Computed values

DFT (r2SCAN) run on InS (Fm-3m) finished: spin polarisation of the current, negative for the minority spin = 0.00 %, lowest plasma frequency of any direction = 6.36 eV, highest plasma frequency of any direction = 6.36 eV, resistivity times mean free path = 10.8 10⁻¹⁶ Ω m², resistivity times mean free path, along the best axis = 10.8 10⁻¹⁶ Ω m², resistivity times mean free path, along the worst axis = 10.8 10⁻¹⁶ Ω m²
DFT (r2SCAN) run on ZrNF (P21/c, No. 14) finished: energy of formation = -2.84 eV per atom
DFT (r2SCAN) run on Ba2NbO4 (I4/mmm, No. 139) finished: width of the clear window above the lowest plasmon = 2.44 eV, width of the hyperbolic range of photon energy = 0.38 eV, chroma C* = 13, lightness L* = 31, redness a* = -1, yellowness b* = -13
DFT (r2SCAN) run on BaRe2C2 (I4/mmm, No. 139) finished: volume = 17.9 Å³ per atom
DFT (PBEsol) run on BaAg8 (Cmcm, No. 63) finished: shear modulus = 22 GPa, Young's modulus = 61 GPa
DFT (r2SCAN) run on CuB3SeS3 (C2/m, No. 12) finished: density = 3.76 g/cm³
DFT (r2SCAN) run on CaCu9Zn4 (I4/mcm, No. 140) finished: volume = 13.9 Å³ per atom
DFT (r2SCAN) run on Ru6Ag7Ge2Si3 (P4/mmm) finished: shear modulus = 59 GPa, Young's modulus = 157 GPa
r²SCAN+rVV10 run on Ba3LaSb3 (R3c, No. 161) finished: energy of formation = -1.40 eV per atom
DFT (r2SCAN) run on BaLaMgTaO6 (P21, No. 4) finished: volume = 13.1 Å³ per atom
linear response in LDA run on Hf2Zr5NbN8 (Immm) finished: largest Stoner factor = 0.43
vdW-DF-cx run on Mo3N2 (P63/mmc, No. 194) finished: volume = 11.1 Å³ per atom
HSE06 with spin-orbit coupling where it matters, over all directions run on Mg4Se3S (R3m, No. 160) finished: mean electron mass = 0.47 electron masses
DFT (r2SCAN) run on Al2CTe (Pna21, No. 33) finished: static permittivity = 13.4
hybrid DFT (HSE06) run on AlNb3O6 (P6322) finished: electronic permittivity = 8.60, lowest optical vibration at Γ = 93 cm⁻¹, highest vibration at Γ, with the longitudinal shift = 767 cm⁻¹
DFT (PBEsol) run on C11b NbSi2 (I4/mmm, No. 139) finished: shear modulus = 138 GPa, Young's modulus = 332 GPa [experiment: NbSi2 (P6222): shear modulus 153.2 GPa (single crystal, resonant ultrasound spectroscopy), Young's modulus 362.8 GPa]
DFT (r2SCAN) run on Re3CoO (P-3m1, No. 164) finished: energy of formation = -0.38 eV per atom
DFT (r2SCAN) run on Cs5AlO4 (C2/c, No. 15) finished: volume = 26.9 Å³ per atom
DFT (r2SCAN) run on Bi4Ta6Nb12O13 (P4/mmm, No. 123) finished: shear modulus = 81 GPa, Young's modulus = 207 GPa
DFT (r2SCAN) run on HfBi (P4/nmm) finished: net moment = 0.00 μB per atom
DFT (r2SCAN) run on Cu2HgTiS4 (P-42m, No. 111), temperature: 300 finished: lattice thermal conductivity in its best direction at 300 K by the Boltzmann equation in r2SCAN = 1.17 W/(m K), mean lattice thermal conductivity with one isotope of each element at 300 K by the Boltzmann equation in r2SCAN = 1.12 W/(m K), share of the heat-carrying phonons' scattering that is by four-phonon collisions at 300 K by the Boltzmann equation in r2SCAN = 35.7 %, free path beyond which half of the heat is carried at 300 K by the Boltzmann equation in r2SCAN = 9.7 nm, lattice thermal conductivity along a at 300 K by the Boltzmann equation in r2SCAN = 1.17 W/(m K), lattice thermal conductivity along b at 300 K by the Boltzmann equation in r2SCAN = 1.17 W/(m K)
DFT (r2SCAN) run on SrRh2Sb2 (P4/nmm) (remark: the magnetic order is undecided) finished: largest atomic moment = 0.31 μB, magnetisation = 0.00 T, size of the spin polarisation at Fermi level = 0.00 %, lead of parallel spins over the best other order = -1 meV per magnetic atom
DFT (r2SCAN) run on ZnTi6N4 (001) (Cmcm, No. 63) finished: surface energy = 2.18 J/m²
DFT (r2SCAN) run on CaZnTaN3 (110) (Cc, No. 9) (remark: may be polar) finished: surface energy = 1.66 J/m²